Q: What does LDA give for Nb2W2CN2 (P1)?
A: The calculated band-gap energy is 0.00 eV.

Task: estimate the HLE16 result for LuBiC3N6 (#146) (-1% (0001) biaxial strain) (remark: doubtful).
Answer: hole conductivity effective mass (directional harmonic mean) 2.555 m_0

Task: estimate the r2SCAN result for the Zr-Ru-Fe-Sn compound ZrRuFeSn (#215).
Answer: formation energy from the elements -0.32 eV per atom

Q: What does PBEsol give for Mn2Pd4InSn (R-3m) (spins alternating (10-10) planes)?
A: The total magnetic moment per atom is 0.00 Bohr magnetons per atom.

Q: What does HSE06 give for Ba2UMnS6 (barium uranium manganese sulfide) (#225)?
A: The maximum site-projected spin moment is 4.218 μB.

Q: What does PET-MAD-S 1.6 (machine-learned potential) give for Cd5Zn2Se7 (cadmium zinc selenide) (#160)?
A: The formation energy from the elements is -0.77 eV per atom.

Q: What does PBEsol+SOC give for GdHO2 (#11)?
A: The maximum site-projected spin moment is 6.743 μB and the largest absolute orbital contribution to an atom's magnetic moment is 0.014 μB.

Task: estimate the r²SCAN+rVV10 result for the Ti-Ni compound TiNi5 (#65) (+1.5% (001) biaxial strain, out-of-plane dimension fixed).
Answer: density of states N(E) averaged over approximately E_F ± 0.2 eV 1.069 states/eV per atom, E_strained − E_unstrained 7.226 meV per atom and average in-plane normal stress (+ tensile, − compressive) 6.705 GPa

Q: What does rMS-RPBEl give for cubic perovskite SrTaO3?
A: The formation energy from the elements is -2.67 eV per atom.

Q: What does AM05 give for iron diboride (#191)?
A: The density of states N(E) averaged over approximately E_F ± 0.2 eV is 0.665 states/eV per atom, the Fermi velocity averaged over the Fermi surface is 3.330 10⁵ m/s, the spin polarization near the Fermi level is -44.69 % and the maximum site-projected spin moment is 0.580 μB.

Task: estimate the r2SCAN result for rock salt tin telluride (uniaxial strain ∥ [111]: +0.5%).
Answer: median photon energy of the optical transitions 1.440 eV, E_strained − E_unstrained 0.118 meV per atom and uniaxial tensile stress (negative in compression) 0.244 GPa

Q: What does rVV10 give for phosphorus trioxide (#160)?
A: The formation energy from the elements is -1.56 eV per atom.
As measured, P4O6 (P21/m) has a formation enthalpy of -1640 kJ/mol (298 K, relative to white phosphorus).

Q: What does r2SCAN give for Co6BGa2 (#189) (ferromagnetic configuration)?
A: The density of states N(E) averaged over approximately E_F ± 0.2 eV is 0.967 states/eV per atom, the spin polarization near the Fermi level is -77.65 % and the maximum site-projected spin moment is 1.627 μB.

Q: What does r2SCAN give for the Ag-Pd-Sn compound Ag3Pd2Sn (#5) (at 7.5 GPa)?
A: The longest Pd–X distance (X = first-shell neighbor) is 2.891 Å and the relative change in volume ΔV/V_0 is -5.226 %.

Task: estimate the HSE12 result for Zr4AsSe5 (C2/m).
Answer: density of states N(E) averaged over approximately E_F ± 0.2 eV 0.269 states/eV per atom

Task: estimate the MACE-MPA-0 (machine-learned potential) result for LiGaGeO4 (#82).
Answer: V/N 13.2 Å³ per atom
Measurements on LiGaGeO4 (R-3) find a volume of 12.41 Å³/atom (diffraction).